Simulation summary

When B33 NiZr is calculated with PBEsol, the cell parameter a is 3.259 Å, the cell length b is 9.867 Å, the lattice parameter c is 4.020 Å, the theoretical density is 7.704 g/cc, the average distance from each atom to its closest neighbor is 2.618 Å and the shortest interatomic distance d_min is 2.589 Å. When it is measured, a = 3.262, b = 9.972, c = 4.103 Å (orthorhombic Cmcm, 300 K, powder XRD, on the paper's own axes). When gallium on the aluminum site in Al2CoIr [P4/mmm, no. 123] (doped with 6.25% gallium) is calculated with PBEsol, the cell parameter a is 2.923 Å, the lattice parameter c is 5.795 Å, the doped-site bond distance d_avg, averaged over the 14 nearest neighbours is 2.698 Å and the change in average atomic volume is 0.133 %. We ran PBE on Sn4Mn6YGe2 [P6/mmm, no. 191] and found that its cell parameter a is 5.345 Å, its lattice parameter c is 8.701 Å, its theoretical density is 8.011 g/cc, its average distance from each atom to its closest neighbor is 2.653 Å and its mean Sn–neighbor distance (8 nearest neighbors) is 2.849 Å. Experimentally, it has a = 5.399, c = 8.68 Å (295 K, powder XRD). When bismuth on the niobium site (site 1 of 5) in Nb5Ta3N8 [Pm, no. 6] (1 in every 10 substituted) is calculated with PBEsol, the cell parameter a is 5.166 Å, the cell length b is 5.584 Å, the lattice parameter c is 5.958 Å, the doped-site bond distance d_avg, averaged over the 6 nearest neighbours is 2.394 Å and the change in average atomic volume is 2.891 %. We ran r2SCAN on Ti2NbTa2C5 [R3m] and found that its cell parameter a is 3.128 Å and its lattice parameter c is 38.26 Å. When elemental bismuth-I is calculated with PBEsol, the cell parameter a is 4.524 Å, the lattice parameter c is 11.63 Å, the theoretical density is 10.10 g/cc, the average distance from each atom to its closest neighbor is 3.077 Å and the shortest interatomic distance d_min is 3.077 Å. Experiment gives Bi (R-3m) a = 4.537, c = 11.837 Å (A7, 293 K) and a density of 9.8 g/cm³ (A7, 293 K). We ran r2SCAN on antimony on the germanium site in zinc germanium dinitride (ZnGeN2) [P3m1, no. 156] (1 in every 9 substituted) and found that its cell parameter a is 3.214 Å, its lattice parameter c is 5.294 Å, its doped-site bond distance d_avg, averaged over the 4 nearest neighbours is 2.134 Å and its change in average atomic volume is 2.615 %. When indium on the palladium site in palladium thiophosphate (Pd3P2S8) [P-3m1, no. 164] (doped with 16.7% indium) is calculated with PBE+D3(BJ), the cell parameter a is 6.756 Å, the lattice parameter c is 7.381 Å, the doped-site bond distance d_avg, averaged over the 4 nearest neighbours is 2.779 Å and the change in average atomic volume is 1.657 %. When Ga2Al2PSb3 [Amm2, no. 38] is calculated with PBEsol, the cell parameter a is 4.223 Å, the cell length b is 8.450 Å and the lattice parameter c is 11.94 Å. We ran PBE on CeB6 [Pm-3m] and found that its cell parameter a is 4.116 Å. Experiment gives it a = 4.13 Å (D2_1 (CaB6 type)). We ran PBE on In substituting for Zn in Y2PtZn [P4/mmm] (1 in 8) and found that its cell parameter a is 3.563 Å, its lattice parameter c is 7.059 Å, its doped-site bond distance d_avg, averaged over the 14 nearest neighbours is 3.334 Å and its change in average atomic volume is 1.202 %. We ran PBEsol on Al5InP6 [P3m1, no. 156] and found that its cell parameter a is 3.915 Å and its lattice parameter c is 19.19 Å. When NbPS [Immm] is calculated with PBE, the cell parameter a is 3.459 Å, the cell length b is 4.724 Å, the lattice parameter c is 11.98 Å, the theoretical density is 5.289 g/cc, the average distance from each atom to its closest neighbor is 2.477 Å and the shortest interatomic distance d_min is 2.247 Å. When it is measured, a = 3.438, b = 4.725, c = 11.88 Å (diffraction, on the paper's own axes) and the density is 5.29 g/cm³ (powder). When MoTiS4 [Cm, no. 8] is calculated with r2SCAN+D3(BJ), the cell parameter a is 5.621 Å, the cell length b is 3.244 Å, the lattice parameter c is 12.19 Å, the theoretical density is 4.115 g/cc, the average distance from each atom to its closest neighbor is 2.412 Å and the mean Mo–neighbor distance (6 nearest neighbors) is 2.417 Å. When WZ gallium monoarsenide is calculated with PBEsol, the cell parameter a is 4.011 Å and the lattice parameter c is 6.610 Å. Experimentally, it has a = 3.989, c = 6.564 Å (powder). We ran PBE on wurtzite GaSb [P63mc] and found that its cell parameter a is 4.381 Å and its lattice parameter c is 7.220 Å.